DFT results

Formula, Space group, System, experimental value, Theory, Remark, Result
HgZnSSe, R3m, +2% uniaxial strain along [0001], -, Stillinger-Weber (force field), -, "energy relative to the unstrained cell 2.636 meV/atom; uniaxial stress, positive in tension 1.771 GPa"
CuPt-ordered Ga2AsSb, R3m, +1.5% uniaxial strain along [0001], -, DFT (PBEsol), -, "density of states within about 0.2 eV of the Fermi level 0.024 states/eV per atom; energy relative to the unstrained cell 1.854 meV/atom; uniaxial stress, positive in tension 1.603 GPa"
W3S4Se2, -, ultrathin sheet, -, DFT (PBE), -, lattice constant a 5.591 Å; mean distance to the nearest neighbour 2.446 Å; height between the outermost atoms 3.298 Å
MgZnO2, C2/m, "+3% uniaxial strain along [010], other dimensions held", "MgZnO2 (alloy, P63mc): band gap = 4.5 eV (film)", PBEsol+D3(BJ), -, calculated smallest direct gap 1.758 eV
GeSnSe4, -, "ultrathin sheet, +3.2% biaxial strain in its plane", -, PBE0@PBE, -, ionization potential 6.96 eV
matlockite-type SrFCl, -, +2.4% biaxial strain in the (001) plane, -, DFT (PBEsol), -, mean electron mass 0.55 electron masses
Ge, #96, -1.2% uniaxial strain along [110], -, CHGNet 0.3.0 (machine-learned potential), doubtful: it relaxed to a cell whose proportions differ from the given one's by over 8%, "energy relative to the unstrained cell 0.149 meV/atom; uniaxial stress, positive in tension -0.197 GPa"
8H-SiC, P63mc, started as P63mc (form 1), "band gap = 2.86 eV (8H, indirect, exciton gap)", HSEsol, -, calculated band gap 2.64 eV
ZrP2, #191, -, ZrP2 (Pnma): volume = 16.69 Å³/atom (diffraction), DFT (PBEsol), -, volume 15.9 Å³ per atom
Ga4AlN5, #82, -, -, DFT (PBEsol), -, density 5.583 g/cm³; mean distance to the nearest neighbour 1.918 Å; lattice constant a 7.071 Å; lattice constant c 4.473 Å; mean distance from the N site to its 4 nearest neighbours 1.937 Å
VSe, #166, -, -, DFT (PBE), -, net moment 0.00 μB per atom
MgZnSSe, #156, -, -, PBEsol+U, -, mean electron mass 0.18 electron masses
InVP2Br2, P-6m2, -2% uniaxial strain along [1-100], -, DFT-LDA, -, volume 21.7 Å³ per atom
La2AuCuSe4, #28, -, -, DFT (PBEsol), -, volume 23.4 Å³ per atom
Si3C2Ge, Cmc21, -, -, TPSS, doubtful: it includes the strain energy of another functional's geometry, energy of formation 0.05 eV per atom
Hf3ZrS8, #10, -, -, WC, -, calculated band gap 0.68 eV